Calculated properties

| Compound | Symmetry | Functional | Atomic volume [Å³ per atom] | observed |
|---|---|---|---|---|
| AgPd(IO3)3 | P-1 | r2SCAN | 15.8 | volume = 15.61 Å³/atom (173 K, diffraction) |
| YFe3 | R-3m | rev-vdW-DF2 | 14.6 | - |
| KZn4(BO3)3 | P2/c | HSEsol | 12.6 | volume = 12.70 Å³/atom (diffraction) |
| Sr2YbNbO6 | P2_1/c | revPBE+D3 | 13.9 | volume = 13.83 Å³/atom (295 K, diffraction) |
| Heusler Ni2HfAl | Fm-3m | PBE | 14.2 | - |
| α-zinc phosphide | P4_2/nmc | PBE0 | 18.6 | volume = 18.59 Å³/atom (diffraction) |
| MnGeP2 | I-42d | LAK | 21.7 | - |
| alpha-manganese sulfate | - | vdW-DF-cx | 12.0 | volume = 12.09 Å³/atom (diffraction) |